First-principles data

Formula	Symmetry	Case	measured	Functional	Remark	Result
Ti3Sn	Cmcm	(010) surface, 10.4 Å film	-	GGA-PBEsol	-	density of states within about 0.2 eV of the Fermi energy 1.374 states/eV per atom
Ba₂OSb₂Sr₂	I4/mmm	Si_Sb, on 1 of 10 sublattice sites	-	r2SCAN meta-GGA	-	a-axis lattice constant 5.067 Å; c-axis lattice parameter 18.04 Å; mean distance between the dopant and its 9 nearest neighbours 3.495 Å; per-atom volume change ΔV/V_0 -0.686 %
ordered Hg₀.₅Zn₀.₅Se	P4̄m2	V_Se⁰, 32-atom host supercell	-	HSE06 hybrid DFT	-	mean outward NN displacement Δr around the defect -0.110 Å; maximum atomic displacement in the host lattice 0.804 Å
InP	-	thin film exposing the (100) face, ~14 Å thick, outermost P replaced by N	-	r2SCAN meta-GGA	-	electron affinity 4.5 eV
O₃ScSm	Pnma	-	a = 5.762, b = 7.967, c = 5.534 Å (diffraction, on the paper's own axes)	GGA-PBEsol	-	a-axis lattice constant 5.725 Å; b lattice parameter 7.898 Å; c-axis lattice parameter 5.504 Å; theoretical density 6.494 g/cm³; nearest-neighbor distance averaged over all atoms 2.119 Å; minimum nearest-neighbour distance 2.078 Å
Ga₂Ni₄Sr(101)	I4/mcm	d_slab = 7.9 Å	-	HSE06 hybrid DFT	doubtful: it includes the strain energy of another functional's geometry	surface energy γ 1.2 J/m2
AlCuHg₂S₄	I4̄	Bi_Hg (site 2 of 2), on 1 of 10 sublattice sites	-	HSE06 hybrid DFT	-	theoretical largest gap near E_F 1.581 eV; theoretical energy separation between the highest filled and lowest empty states 0.000 eV
zinc-blende AsIn	-	Hg_In, on 1 of 16 sublattice sites	-	HSE06 hybrid DFT	doubtful	substitution energy 1.6 eV
ordered PbTe₀.₁S₀.₁Se₀.₈	P1̄	-	-	PET-OMAD-S (machine-learned potential)	-	polycrystalline shear wave velocity 1.609 km s⁻¹; Debye temperature from elastic wave velocities 174.9 K
HfPtSe2Te2	P-3m1	Bi substituting for Te, 1 in 8	-	r2SCAN+rVV10+SOC	-	density of states within about 0.4 eV of the Fermi energy 0.221 states/eV per atom
AcCsS₂(112̄0)	R3̄m	d_slab = 6.6 Å	-	r2SCAN meta-GGA	-	IP 3.9 eV
RuPdGa2	P4/mmm	(110) surface, 4.3 Å film	-	GGA-PBEsol	-	surface energy γ 1.7 J/m2
BaIrNiSi₂	I4̄m2	Pt_Ni, on 1 of 5 sublattice sites	-	HISS	-	density of states within about 0.4 eV of the Fermi energy 0.348 states/eV per atom
BaLiP(112̄0)	P6₃/mmc	d_slab = 4.5 Å	-	WC	-	electron affinity 1.5 eV
ordered Cs₀.₅K₀.₅OsF₆	R3̄m	-	-	mBJ	-	maximum site-projected spin moment 2.621 μ_B
Al₂CaSe₂Te₂	Cccm	-	-	r2SCAN+D3(BJ)	doubtful: it includes the strain energy of another functional's geometry	E_f -1.1 eV atom⁻¹
BrHSSr(112̄0)	P6₃mc	d_slab = 4.7 Å	-	HSE06 hybrid DFT	-	theoretical band gap E_g 4.8 eV
AuLaO(112̄0)	R3̄m	d_slab = 4.1 Å	-	HSE06 hybrid DFT	-	nearest-neighbor distance averaged over all atoms 2.443 Å; film thickness (nucleus to nucleus) 2.211 Å; minimum nearest-neighbour distance 2.216 Å
AsBGaSb	Pmm2	Sb_Ga⁰, 32-atom host supercell, chemical potentials taken from the elemental phases	-	HSE06 hybrid DFT	doubtful: it includes the strain energy of another functional's geometry	energy of formation 2.9 eV
CuS₂	R3̄m	-	-	GGA-PBEsol	-	E_f -0.2 eV atom⁻¹
RbGaBiH	P3m1	-	-	GGA-PBEsol	-	theoretical energy separation between the highest filled and lowest empty states 0.000 eV
C₂N₂NbTi₃	Pm	Nb_Ti⁰ (site 2 of 4), 32-atom host supercell, chemical potentials taken from the elemental phases	-	BLYP	doubtful: it includes the strain energy of another functional's geometry	energy of formation 1.5 eV
LaNi₂O₄	I4₁/a	V_O⁰, 28-atom host supercell	-	CAM-B3LYP	-	theoretical largest gap near E_F 4.409 eV; theoretical energy separation between the highest filled and lowest empty states 4.409 eV; total spin magnetic moment of the cell 4 μ_B; maximum site-projected spin moment 1.560 μ_B
PbGe4O9	C2	neutral O vacancy (site 2 of 5), 28-atom cell, from the pure elements	-	MACE-MPA-0 (machine-learned potential)	-	energy of formation 3.6 eV